compound	symmetry	system	experimental value	method	remark	result
Ge4Si	C2/m, #12	-	Ge0.8Si0.2 (diamond, random alloy, Fd-3m): band gap = 0.85 eV (300 K)	HSE06@PBE	-	computed band gap 0.9 eV
KCrS2	R-3m	(11-20) surface, 7.2 Å film	-	PW91	-	electron affinity 3.2 eV
AuCuInLi	F-43m, #216	(110)-oriented surface, thickness t = 4.4 Å	-	DFT (PBEsol)	-	work function 3.8 eV
AuBiPtSn	P3m1, #156	-	-	DFT (PBE)	-	density of states within about 0.4 eV of the Fermi level 0.470 states/eV per atom
Cd6SSe5	P3m1	-	-	LAK	-	computed widest gap near the Fermi level 1.340 eV; computed gap between filled and empty levels 1.340 eV
MoNb2S8W	P3m1, #156	Ta_Nb defect (site 1 of 2), 12.5% Ta-doped	-	optB88-vdW	-	density of states within about 0.4 eV of the Fermi level 0.350 states/eV per atom
Ge2Sb2Se5	Cm, #8	(010)-oriented surface, thickness t = 8.4 Å	-	DFT-LDA	-	surface energy 0.3 J/m²
NiS	Fm-3m, #225	(001)-oriented surface, thickness t = 18.6 Å	-	PET-OMat-S (machine-learned potential)	-	surface energy 0.2 J/m²
A-type Y2O3	P-3m1	(0001) surface, 5.9 Å film	-	DFT (PBE)	-	ionization energy 6.3 eV
MoS8V2W	Pmm2, #25	-	-	PBE+D3(BJ)	-	volume 17 Å³ per atom
4H-S2Sn	-	isolated sheet, 3-layer	S2Sn (P-3m1): ionisation energy = 6.44 eV (single crystal, 300 K, slight surface contamination, possible band bending, XPS)	DFT-LDA	doubtful	ionization energy 6.6 eV
ScAgGe	P-62m	(10-10) surface, 9.8 Å film	-	DFT (PBEsol)	-	work function 4.4 eV
W3MoN4	P-6m2	C substituting for N (next to 6 W), 1 in 12	-	r2SCAN meta-GGA	-	substitution energy -0.5 eV
La5O14Ta2Y	C2/m, #12	-	-	DFT (PBEsol)	doubtful	electron effective mass 1.45 electron masses
AgInS2	P3m1	Ti substituting for In, 1 in 9	-	r2SCAN meta-GGA	-	density of states within about 0.4 eV of the Fermi level 0.182 states/eV per atom; spin polarisation near the Fermi level 36.35 %; net spin moment of the cell 0.736 μB; largest spin moment on one atom 0.488 μB
As2Ga3N	Imm2, #44	(100)-oriented surface, thickness t = 7.5 Å	-	DFT (PBEsol)	-	surface energy 0.6 J/m²